Simulation summary

Cu2Mn2AsSb (P4mm) by MACE-MPA-0 (machine-learned potential) (remark: not the ground state) -> Voigt–Reuss–Hill shear modulus 14.15 GPa, VRH Young's modulus 39.11 GPa, c11 83.07 GPa, c12 25.82 GPa, c13 44.97 GPa, c33 117.5 GPa
cubic Cu (copper) (Fm-3m, cubic) by MEAM (force field) -> Voigt–Reuss–Hill shear modulus 51.51 GPa, VRH Young's modulus 137.9 GPa, c11 176.4 GPa, c12 125.2 GPa, c44 82.06 GPa, isotropic Poisson ratio (VRH) 0.339; vs observed: shear modulus = 48 GPa (fcc), Young's modulus = 117 GPa (hard temper), C11 = 168.3 GPa (single crystal, 298 K), C12 = 122 GPa (cubic, 298 K), C44 = 75.4 GPa (at room temperature, by averaging published measurements, on single crystals), Poisson's ratio = 0.35 (fcc, 293 K)
hexagonal-diamond germanium by GFN1-xTB (tight binding) -> Voigt–Reuss–Hill shear modulus 30.05 GPa, VRH Young's modulus 78.82 GPa, energy relative to the P43212 phase -150.7 meV/atom, isotropic Poisson ratio (VRH) 0.312, hardness (Vickers, empirical estimate) 4.537 GPa, longitudinal sound velocity v_l (polycrystalline) 4.709 km/s; vs observed: Ge (Fd-3m): shear modulus = 54.5 GPa (isotropic aggregate from single-crystal data), Young's modulus = 130 GPa, microindentation hardness = 7.8 GPa, longitudinal speed of sound = 5.41 km/s; Ge (diamond cubic, Fd-3m): Poisson's ratio = 0.278 (125 to 375 K)
rhombohedral Ta₃WMo₃ (R3m, rhombohedral) by EAM (force field) -> Voigt–Reuss–Hill shear modulus 99.08 GPa, VRH Young's modulus 260.4 GPa, c11 372.6 GPa, c12 170.5 GPa, c13 160.3 GPa, c33 372.0 GPa
orthorhombic Hf₂TiCN₂ (Imm2, orthorhombic) by PET-OMAD-S (machine-learned potential) -> Voigt–Reuss–Hill shear modulus 167.1 GPa, VRH Young's modulus 406.5 GPa, isotropic Poisson ratio (VRH) 0.216, longitudinal sound velocity v_l (polycrystalline) 6.421 km/s, polycrystalline shear wave velocity 3.865 km/s, Debye temperature from elastic constants 572.1 K
In2GaP3 (P3m1) by r2SCAN meta-GGA -> Voigt–Reuss–Hill shear modulus 39.51 GPa, VRH Young's modulus 100.7 GPa, c11 132.5 GPa, c12 47.92 GPa, c13 40.02 GPa
rocksalt indium mononitride (Fm-3m, cubic), in the unit cell of ScN by GGA-PBE -> Voigt–Reuss–Hill shear modulus 138.7 GPa, VRH Young's modulus 357.5 GPa, c11 473.3 GPa, c12 186.7 GPa, c44 135.7 GPa
tetragonal InBN₂ (I-42d, tetragonal) by PET-OMAD-S (machine-learned potential) -> Voigt–Reuss–Hill shear modulus 120.5 GPa, VRH Young's modulus 305.9 GPa, c11 409.2 GPa, c12 132.2 GPa, c13 181.2 GPa, c33 237.9 GPa
trigonal Al₂NP (P3m1, trigonal) by GGA-PBE -> Voigt–Reuss–Hill shear modulus 56.24 GPa, VRH Young's modulus 144.4 GPa, c11 184.0 GPa, c12 65.37 GPa, c13 70.94 GPa, c33 226.3 GPa
R8 Si (R-3) by SCC-DFTB (tight binding) -> Voigt–Reuss–Hill shear modulus 61.98 GPa, VRH Young's modulus 154.1 GPa, energy relative to the lonsdaleite phase 217.3 meV/atom, isotropic Poisson ratio (VRH) 0.243, hardness (Vickers, empirical estimate) 9.358 GPa; vs observed: Si (Fd-3m): shear modulus = 66.6 GPa (isotropic aggregate from single-crystal elastic data), Vickers hardness = 11.7 GPa (175 g load); Si (diamond cubic, Fd-3m): Poisson's ratio = 0.28 (300 K, (100) orientation); Si (diamond, Fd-3m): Young's modulus = 169 GPa (298 K, in the (111) plane)
triclinic HgZnPt₂F₁₂ (P-1, triclinic) by PET-MAD-S 1.6 (machine-learned potential) -> Voigt–Reuss–Hill shear modulus 18.21 GPa, VRH Young's modulus 47.23 GPa, isotropic Poisson ratio (VRH) 0.297, longitudinal sound velocity v_l (polycrystalline) 3.000 km/s, polycrystalline shear wave velocity 1.612 km/s, Debye temperature from elastic constants 227.3 K
Sn2Si3Ge5 (R3m) by PET-OMAD-S (machine-learned potential) -> Voigt–Reuss–Hill shear modulus 30.51 GPa, VRH Young's modulus 78.60 GPa, isotropic Poisson ratio (VRH) 0.288, hardness (Vickers, empirical estimate) 4.607 GPa, longitudinal sound velocity v_l (polycrystalline) 4.649 km/s, polycrystalline shear wave velocity 2.537 km/s
cubic TbZn₂Ga (Fm-3m, cubic) by MACE-MPA-0 (machine-learned potential) -> Voigt–Reuss–Hill shear modulus 4.93 GPa, VRH Young's modulus 14.36 GPa, c11 71.29 GPa, c12 48.53 GPa, c44 2.59 GPa, isotropic Poisson ratio (VRH) 0.457
β-tritin tetranitride (P6₃/m, hexagonal) by GGA-PBEsol -> Voigt–Reuss–Hill shear modulus 31.35 GPa, VRH Young's modulus 86.22 GPa, c11 142.8 GPa, c12 108.8 GPa, c13 71.45 GPa, c33 257.6 GPa; vs observed: Sn3N4 (γ, spinel, Fd-3m): shear modulus = 64 GPa (nanoindentation)
cubic perovskite cesium strontium bromide by GGA-PBEsol -> Voigt–Reuss–Hill shear modulus 8.70 GPa, VRH Young's modulus 22.64 GPa, c11 46.40 GPa, c12 5.23 GPa, c44 4.46 GPa
LiAg7 (Fm-3m) by GFN1-xTB (tight binding) -> Voigt–Reuss–Hill shear modulus 21.85 GPa, VRH Young's modulus 60.84 GPa, c11 112.8 GPa, c12 85.14 GPa, c44 29.72 GPa, isotropic Poisson ratio (VRH) 0.393
monoclinic RuNiGeSi (Pm, monoclinic) by SevenNet-0 (machine-learned potential) -> Voigt–Reuss–Hill shear modulus 38.74 GPa, VRH Young's modulus 107.8 GPa, isotropic Poisson ratio (VRH) 0.392, longitudinal sound velocity v_l (polycrystalline) 5.254 km/s, polycrystalline shear wave velocity 2.218 km/s, Debye temperature from elastic constants 311.8 K
zinc-blende GaSb (F-43m), on the lattice of GaBi by GGA-PBE -> Voigt–Reuss–Hill shear modulus 24.64 GPa, VRH Young's modulus 55.97 GPa, c11 51.10 GPa, c12 12.86 GPa, c44 29.20 GPa, isotropic Poisson ratio (VRH) 0.136; vs observed: unstrained GaSb (F-43m): shear modulus = 34.2 GPa (isotropic average of measured elastic constants), C44 = 43.16 GPa (298 K, ultrasonic wave velocities); unstrained GaSb (ZnS type, F-43m): C12 = 40.4 GPa (single crystal, adiabatic); unstrained GaSb (cubic, F-43m): C11 = 88.5 GPa (298 K); unstrained GaSb (sphalerite, F-43m): Young's modulus = 76 GPa, Poisson's ratio = 0.3
hexagonal InP (indium monophosphide) (P6₃mc, hexagonal), in the unit cell of InAs by MACE-MPA-0 (machine-learned potential) -> Voigt–Reuss–Hill shear modulus 25.57 GPa, VRH Young's modulus 62.99 GPa, c11 73.32 GPa, c12 25.69 GPa, c13 16.99 GPa, c33 86.13 GPa; vs observed: unstrained InP (F-43m): shear modulus = 33 GPa, Young's modulus = 89 GPa
Ag2ReMoO6 (R-3) by MACE-MPA-0 (machine-learned potential) -> Voigt–Reuss–Hill shear modulus 59.48 GPa, VRH Young's modulus 157.6 GPa, c11 239.1 GPa, c12 108.7 GPa, c13 113.5 GPa, c33 205.4 GPa
cubic MnAu (Pm-3m, cubic) by PET-OMat-S (machine-learned potential) (remark: not the ground state) -> Voigt–Reuss–Hill shear modulus 27.67 GPa, VRH Young's modulus 76.27 GPa, c11 113.0 GPa, c12 100.2 GPa, c44 64.69 GPa, isotropic Poisson ratio (VRH) 0.378
rhombohedral ordered PbS₀.₅Se₀.₅ (R-3m, rhombohedral) by GGA-PBEsol -> Voigt–Reuss–Hill shear modulus 31.48 GPa, VRH Young's modulus 79.72 GPa, energy relative to the C2/m phase -2.53 meV/atom, isotropic Poisson ratio (VRH) 0.266, longitudinal sound velocity v_l (polycrystalline) 3.498 km/s
CdHgBe2Se4 (P3m1) by PET-OMat-S (machine-learned potential) -> Voigt–Reuss–Hill shear modulus 23.65 GPa, VRH Young's modulus 61.77 GPa, c11 74.45 GPa, c12 35.71 GPa, c13 35.57 GPa, c33 126.6 GPa
In2PSb (P-4m2) by GGA-PBEsol (remark: doubtful) -> Voigt–Reuss–Hill shear modulus 22.65 GPa, VRH Young's modulus 59.38 GPa, c11 83.73 GPa, c12 31.82 GPa, c13 40.90 GPa, c33 75.73 GPa
antifluorite dimagnesium stannide (Fm-3m, cubic) by MS2 -> Voigt–Reuss–Hill shear modulus 26.47 GPa, VRH Young's modulus 66.31 GPa, c11 74.11 GPa, c12 29.93 GPa, c44 29.87 GPa, isotropic Poisson ratio (VRH) 0.253; vs observed: shear modulus = 34.2 GPa (Voigt average from measured stiffnesses), C11 = 82.4 GPa (300 K), C12 = 20.8 GPa (300 K), C44 = 36.6 GPa (sound velocities)
tetragonal NbP (niobium monophosphide) (I4₁md, tetragonal) by DFT-LDA -> Voigt–Reuss–Hill shear modulus 114.3 GPa, VRH Young's modulus 290.3 GPa, c11 356.1 GPa, c12 174.5 GPa, c13 141.5 GPa, c33 283.3 GPa; vs observed: C11 = 350 GPa (tetragonal non-centrosymmetric, single crystal, 77 K, ultrasound pulse-echo), C33 = 270 GPa (tetragonal non-centrosymmetric, single crystal, 77 K, ultrasound pulse-echo)
tetragonal ordered InAs₀.₅Sb₀.₅ (P-4m2, tetragonal) by PET-OMat-S (machine-learned potential) -> Voigt–Reuss–Hill shear modulus 21.08 GPa, VRH Young's modulus 54.28 GPa, c11 76.32 GPa, c12 19.75 GPa, c13 33.09 GPa, c33 59.06 GPa
orthorhombic GeHfO₄ (Cmmm, orthorhombic) by SevenNet-l3i5+D3(BJ) (machine-learned potential) -> Voigt–Reuss–Hill shear modulus 109.7 GPa, VRH Young's modulus 282.0 GPa, isotropic Poisson ratio (VRH) 0.286, longitudinal sound velocity v_l (polycrystalline) 6.812 km/s, polycrystalline shear wave velocity 3.731 km/s, Debye temperature from elastic constants 555.7 K
trigonal CuAlO₂ (copper aluminum dioxide) (P3m1, trigonal) by MACE-MPA-0 (machine-learned potential) -> Voigt–Reuss–Hill shear modulus 35.55 GPa, VRH Young's modulus 94.37 GPa, c11 191.6 GPa, c12 94.40 GPa, c13 52.98 GPa, c33 99.63 GPa
α-Sn (Fd-3m) by GFN1-xTB (tight binding) -> Voigt–Reuss–Hill shear modulus 17.17 GPa, VRH Young's modulus 46.95 GPa, c11 74.70 GPa, c12 50.93 GPa, c44 21.97 GPa, isotropic Poisson ratio (VRH) 0.367; vs observed: C11 = 69 GPa (inelastic neutron scattering), C12 = 33 GPa (inelastic neutron scattering data), C44 = 36.2 GPa (semiconducting form); Sn (I41/amd): shear modulus = 18 GPa, Young's modulus = 55 GPa (polycrystal, rolled); Sn (beta (white tin), I41/amd): Poisson's ratio = 0.33
hexagonal zinc monosulfide by DFT-LDA -> Voigt–Reuss–Hill shear modulus 36.35 GPa, VRH Young's modulus 95.74 GPa, c11 139.1 GPa, c12 67.98 GPa, c13 51.76 GPa; vs observed: shear modulus = 33.3 GPa (single crystal), Young's modulus = 87.3 GPa (single crystal), C11 = 122 GPa (single crystal, ultrasonic), C12 = 60 GPa (wurtzite (2H), single crystal, 298 K), C13 = 50.9 GPa
orthorhombic InAl₂P₃ (Cmc2₁, orthorhombic) by PET-OMat-S (machine-learned potential) -> Voigt–Reuss–Hill shear modulus 41.03 GPa, VRH Young's modulus 103.9 GPa, isotropic Poisson ratio (VRH) 0.266, hardness (Vickers, empirical estimate) 6.195 GPa, longitudinal sound velocity v_l (polycrystalline) 6.323 km/s, polycrystalline shear wave velocity 3.570 km/s